DFT results

In the lab, HgS (F-43m) shows a volume of 25.05 Å³/atom (diffraction). Calculations on beta-HgS with PET-OMAD-S (machine-learned potential) yield a volume per atom of 25.3 Å3/atom.
With DFT (PBEsol), we obtain for K2PbSSe [P2_1/m, No. 11] a volume per atom of 35.4 Å3/atom.
Calculations on Ga4AlPAs4 [R3m, No. 160] (-2.25% equibiaxial strain in (0001)) with DFT (PBEsol) yield a volume per atom of 21.4 Å3/atom.
In the lab, AgInTe2 (I-42d) shows a volume of 33.02 Å³/atom (diffraction). Calculations on AgInTe2 [R-3m, No. 166] with PET-OMAD-S (machine-learned potential) yield a volume per atom of 26.1 Å3/atom.
In the lab, SiC (P3m1) at ambient pressure shows a volume of 10.33 Å³/atom (diffraction). Calculations on 15R-SiC (under 10 GPa) with DFT (PBEsol) yield a volume per atom of 9.9 Å3/atom.
With BEEF-vdW, we obtain for Na3AuO [Pm-3m, No. 221] (+2% equibiaxial strain in (001)) a volume per atom of 20.5 Å3/atom.
Calculations on ordered Mg0.5Hg0.5S [R-3m, No. 166] with DFT (r2SCAN) yield a volume per atom of 24.1 Å3/atom.
Calculations on Zn4GaGe [Pmmm] with DFT (PBEsol) yield a volume per atom of 15.6 Å3/atom.
Calculations on BiS2 [C2/m, No. 12] with rVV10 yield a volume per atom of 25.0 Å3/atom.
Calculations on Ta2V3Re [R-3m, No. 166] with hybrid DFT (HSE06) yield a volume per atom of 15.1 Å3/atom.
With DFT (r2SCAN), we obtain for Li2InAlS4 [I-42m, No. 121] a volume per atom of 21.0 Å3/atom.
Calculations on AgCd2AlS4 [I-42m, No. 121] with PET-OMat-S+D3(BJ) (machine-learned potential) yield a volume per atom of 22.9 Å3/atom.
Calculations on 1T-SiTe2 [P-3m1] (+1.2% biaxial strain in the (0001) plane) with DFT-LDA yield a volume per atom of 26.1 Å3/atom.
With DFT (r2SCAN), we obtain for HfTaAg [P4/nmm, No. 129] a volume per atom of 18.8 Å3/atom.
In the lab, TiSe2 (P-3m1) shows a volume of 21.80 Å³/atom (diffraction). Calculations on 1T-TiSe2 with rVV10 yield a volume per atom of 22.4 Å3/atom.
Experimentally, unstrained VO2 (Pnma) has a volume of 11.21 Å³/atom (diffraction). With HISS, we obtain for paramontroseite VO2 (+2% equibiaxial strain in (001)) a volume per atom of 10.8 Å3/atom.
With hybrid DFT (HSE06), we obtain for LiAuO2 [Cmcm, No. 63] a volume per atom of 13.0 Å3/atom.
Experimentally, SrIn2O4 (Pnma) has a volume of 13.10 Å³/atom (diffraction). With DFT (PBEsol), we obtain for SrIn2O4 [Ama2, No. 40] a volume per atom of 17.3 Å3/atom.
In experiments on La3NbO7 (Cmcm), the volume is 15.01 Å³/atom (diffraction). Calculations on La3NbO7 [Cmcm] with B3LYP yield a volume per atom of 15.4 Å3/atom.
With optB88-vdW, we obtain for Pb4SnSe3Te2 [R3m, No. 160] a volume per atom of 32.7 Å3/atom.
Calculations on Mg2CdZnO4 [P4mm, No. 99] with DFT (PBEsol) yield a volume per atom of 10.6 Å3/atom.
Calculations on Cs2ThAu2Te4 [C2/m, No. 12] with DFT (PBEsol) (remark: doubtful) yield a volume per atom of 36.9 Å3/atom.
Calculations on Ga2Al2N3As [P3m1, No. 156] (under 20 GPa) with DFT-LDA yield a volume per atom of 11.5 Å3/atom.
Calculations on B3 BeTe with DFT (PBEsol) yield a volume per atom of 22.1 Å3/atom.